We ran LDA on cubic Sn (Pm-3m) and found that its volume is 27 Å³/atom. When Sn (I41/amd) is measured, the volume is 27.05 Å³/atom (diffraction).

When 3R-WSe2 (R3m) (at 1 GPa) is calculated with GFN1-xTB (tight binding), the volume is 18 Å³/atom. Measurements on WSe2 (P63/mmc) at ambient pressure find a volume of 20.15 Å³/atom (diffraction).

We ran PET-OMat-S (machine-learned potential) on trigonal ScBP2 (P-3m1) and found that its volume is 15 Å³/atom.

We ran GGA-PBEsol on cubic Fe4N (Pm-3m) (-0.5% uniaxial strain along [001]) (remark: doubtful) and found that its volume is 10 Å³/atom. Experimentally, unstrained Fe4N (P-43m) has a volume of 10.89 Å³/atom (diffraction).

When rhombohedral ordered LiTa0.5Nb0.5O3 (R3) (-1.6% biaxial strain in the (0001) plane) is calculated with PET-MAD-S 1.6 (machine-learned potential), the volume is 10 Å³/atom.

When cubic MgAuF3 (Pm-3m) is calculated with PET-MAD-S 1.6 (machine-learned potential), the volume is 12 Å³/atom.

We ran GGA-PBE on Suzuki phase Li6MgF8 and found that its volume is 10 Å³/atom.

We ran PBE+U on tetragonal Eu3Pt4Ge16 (I4/mmm) and found that its volume is 21 Å³/atom.

We ran PBE+U on monoclinic Li2Fe2SeO6 (C2/m) and found that its volume is 11 Å³/atom.

We ran rev-vdW-DF2 on rhombohedral Ge2Si3C3Sn2 (R3m) and found that its volume is 17 Å³/atom.

We ran GGA-PBEsol on monoclinic W2TaSi3 (Cm) and found that its volume is 15 Å³/atom.

When CsCl-type ScAl is calculated with LDA, the volume is 18 Å³/atom.

When tetragonal ordered In0.5Ga0.5N (P-4m2) is calculated with GGA-PBEsol, the volume is 13 Å³/atom.

When GaSb (+2% uniaxial strain along [110]) is calculated with MACE-MPA-0 (machine-learned potential), the volume is 30 Å³/atom.

We ran EAM (force field) on tetragonal Co2PtNi9 (P4/mmm) and found that its volume is 11 Å³/atom.

We ran PBE+U on tetragonal Gd2FeGa8 (P4/mmm) and found that its volume is 19 Å³/atom.

We ran PET-OMat-S (machine-learned potential) on trigonal PbSi5C6 (P3m1) (-1.2% biaxial strain in the (0001) plane) and found that its volume is 11 Å³/atom.

When cubic ordered Mg0.25Zn0.75O (P-43m) is calculated with MACE-MPA-0 (machine-learned potential), the volume is 12 Å³/atom.

When PdPt2Te3 (Cmc21) (-2% biaxial strain in the (001) plane) is calculated with PET-OMat-S (machine-learned potential), the volume is 22 Å³/atom.

We ran GGA-PBEsol on NbSiC2 (P63mc) (at 20 GPa) and found that its volume is 11 Å³/atom.

When monoclinic Ga2O3 (+1% biaxial strain in the (100) plane) is calculated with GGA-PBEsol, the volume is 11 Å³/atom. Measurements on unstrained Ga2O3 (C2/m) find a volume of 10.44 Å³/atom (273 K, diffraction).

When PbSi2Ge3 (Cm) (+0.75% biaxial strain in the (100) plane) is calculated with GGA-PBE, the volume is 26 Å³/atom.

We ran rev-vdW-DF2 on trigonal ScGe2SbTe5 (P3m1) (+1.5% biaxial strain in the (0001) plane) and found that its volume is 30 Å³/atom.

We ran PET-OMat-S (machine-learned potential) on orthorhombic Pb3CdSeTe3 (Pmmm) (-3.6% uniaxial strain along [010]) and found that its volume is 32 Å³/atom.

We ran MACE-MPA-0 (machine-learned potential) on tetragonal Ba2TiNbO6 (P4/mmm) (at 7.5 GPa) and found that its volume is 13 Å³/atom.

We ran PET-MAD-S 1.6 (machine-learned potential) on rhombohedral Al2CS (R-3m) and found that its volume is 12 Å³/atom.

When Ba2SnTiO6 (Fm-3m) is calculated with rigid-ion Morse (force field), the volume is 13 Å³/atom.

We ran SevenNet-0+D3(BJ) (machine-learned potential) on rhombohedral ScIn2GaO6 (R-3) (R-3 order with 0% unlike pairs) and found that its volume is 12 Å³/atom.

When anatase (TiO2) (+1% uniaxial strain along [001]) is calculated with LDA, the volume is 11 Å³/atom. Measurements on unstrained TiO2 (I41/amd) find a volume of 11.36 Å³/atom (diffraction).

When simple cubic Bi (Pm-3m) is calculated with GGA-PBE, the volume is 35 Å³/atom. Measurements on Bi (R-3m) find a volume of 35.38 Å³/atom (diffraction).

We ran PET-OMat-S (machine-learned potential) on fluorite CaF2 and found that its volume is 14 Å³/atom. Experiment gives CaF2 (Fm-3m) a volume of 13.59 Å³/atom (298 K, diffraction).

When cubic ordered Si0.5Sn0.5 (Fm-3m) (+1.5% biaxial strain in the (001) plane) is calculated with MACE-MPA-0 (machine-learned potential), the volume is 23 Å³/atom.